Simulation summary

CsDyCdSe3 (Cmcm, orthorhombic), using the r2SCAN-rVV10 relaxed structure by LC-ωPBE (remark: 4f levels left out) => theoretical band-gap energy 7.75 eV [experimental value: band gap 2.51 eV (single crystal, (001) face)]
NbPt3 (P21/m, monoclinic) by LDA => unit cell dimension a 4.843 Å, lattice parameter b 5.505 Å, lattice parameter c 9.229 Å, β 100.71 deg [experimental value: b = 5.537 Å (on the paper's own axes)]
Zn2SiO4-I by HSE06+D3 => atomic volume 12.3 Å3/atom [experimental value: volume 12.52 Å³/atom (diffraction)]
Rb3Nb2AsSe11 (Cc, monoclinic) by HSEsol => theoretical band-gap energy 1.94 eV
C15 HfMo2 by B3LYP => total magnetic moment per atom 0.00 Bohr magnetons per atom
trirutile CoSb2O6 by r2SCANh => formation energy from the elements -1.59 eV/atom
Er-211 (BaEr2CuO5) by r²SCAN => unit cell dimension a 12.057 Å, lattice parameter b 5.615 Å, lattice parameter c 7.076 Å [experimental value: a = 12.12, b = 5.613, c = 7.093 Å (diffraction, on the paper's own axes)]
Ba5Nb4O15 (P-3m1) by revTPSS => atomic volume 14.3 Å3/atom [experimental value: volume 14.28 Å³/atom (298 K, diffraction)]
K3SmAs2S8 (C2/c, monoclinic) by BEEF-vdW => formation energy from the elements -0.96 eV/atom
cubic Laves phase CaAl2 by OFR2 => polycrystalline shear modulus G 44.4 GPa, orientation-averaged Young's modulus 107 GPa, Poisson's ratio of a randomly oriented polycrystal 0.207, elastic stiffness coefficient c11 122 GPa, elastic stiffness coefficient c12 30.6 GPa, elastic stiffness coefficient c13 30.6 GPa [experimental value: Young's modulus 85.5 GPa (nanoindentation), C11 97 GPa]
zircon-type NdVO4 by SCAN => formation energy from the elements -3.29 eV/atom
AlN by vdW-DF2 => unit cell dimension a 3.153 Å, lattice parameter c 5.081 Å [experimental value: a = 3.11, c = 4.98 Å (wurtzite, 300 K)]
Na3Sn2ClF6 (R-3c, rhombohedral) by rVV10 => unit cell dimension a 5.726 Å, lattice parameter c 43.372 Å [experimental value: a = 5.741, c = 43.503 Å (296 K, X-ray diffraction)]
BaMnO3 (P63mc) by PBE+U => highest Γ-point phonon frequency including LO-TO splitting 641 cm^-1
OsTe2 (Pa-3) by HSE06, corrected for spin-orbit coupling => formation energy from the elements -0.23 eV/atom
Fe2(SeO3)3 (P63/m) by rVV10 => atomic volume 14.4 Å3/atom [experimental value: volume 14.04 Å³/atom (293 K, diffraction)]
montebrasite (LiAl(PO4)(OH)) by BLYP => formation energy from the elements -2.40 eV/atom
Sr2AlNbO6 (Fm-3m) by r2SCANh => ε_s 25.0 [experimental value: static permittivity 18.7 (polycrystal, 90 K, capacitance bridge)]
tetragonal Na3PS4 (P-421c, tetragonal) by r²SCAN => formation energy from the elements -1.06 eV/atom
tetragonal TlSe, using the r2SCAN-rVV10 relaxed structure by PBE0 => theoretical band-gap energy 1.06 eV [experimental value: band gap 0.74 eV]
rock-salt SrS (Fm-3m, cubic) by B3LYP => formation energy from the elements -2.47 eV/atom [experimental value: formation enthalpy -468.6 kJ/mol]
EuCdGeS4 (Ama2, orthorhombic) by PBE+D3 => atomic volume 23.1 Å3/atom
rutile (TiO2), with r2SCAN cell and atomic positions by PBE0 => theoretical band-gap energy 4.14 eV [experimental value: band gap 3.1 eV (rutile, nominal reported gap)]
Ba2GdInTe5 (Cmc21, orthorhombic) by B3LYP => spin magnetic moment of Gd 7.03 μB
Hg7InS6Cl5 (P-1, triclinic) by LDA => unit cell dimension a 7.243 Å, lattice parameter b 10.139 Å, lattice parameter c 13.481 Å, α 108.25 deg, β 104.08 deg, γ 94.27 deg
Sr3Ga3TaSi2O14 (P321, trigonal) by RPBE => unit cell dimension a 8.514 Å, lattice parameter c 5.175 Å [experimental value: a = 8.293, c = 5.077 Å (single crystal, single-crystal X-ray diffraction)]
Cu2CoSnS4 (I-42m, tetragonal) by rVV10 => spin magnetic moment of Co 1.94 μB
fcc Ca (Fm-3m, cubic) by HSEsol => polycrystalline shear modulus G 10.0 GPa, orientation-averaged Young's modulus 25.2 GPa, Poisson's ratio of a randomly oriented polycrystal 0.258, elastic stiffness coefficient c11 23.2 GPa, elastic stiffness coefficient c12 14.5 GPa, elastic stiffness coefficient c13 14.5 GPa [experimental value: shear modulus 7.35 GPa, Young's modulus 21 GPa (fcc), Poisson's ratio 0.31 (fcc, polycrystal, derived from measured elastic moduli), C11 22.8 GPa (single crystal), C12 16 GPa (single crystal)]
MgGa2S4 (C2/c, monoclinic), with r2SCAN cell and atomic positions by HSE06 (remark: on the structure from r²SCAN) => high-frequency dielectric constant ε_∞ 5.00
2-MnP4 by r2SCAN+rVV10 => unit cell dimension a 5.087 Å, lattice parameter b 5.802 Å, lattice parameter c 5.834 Å, α 107.23 deg, β 115.90 deg, γ 93.78 deg [experimental value: a = 5.861, b = 5.104, c = 5.836 Å (diffraction, on the paper's own axes)]
CsTmZnTe3 (Cmcm, orthorhombic) by HSE06 => unit cell dimension a 4.393 Å, lattice parameter b 17.209 Å, lattice parameter c 11.598 Å [experimental value: a = 4.347, b = 16.712, c = 11.516 Å (153 K, diffraction, on the paper's own axes)]
Tl4CdI6 (P4/mnc, tetragonal) by HSE06 => theoretical smallest valence-to-conduction band separation at the same k-point 2.91 eV [experimental value: band gap 2.8 eV]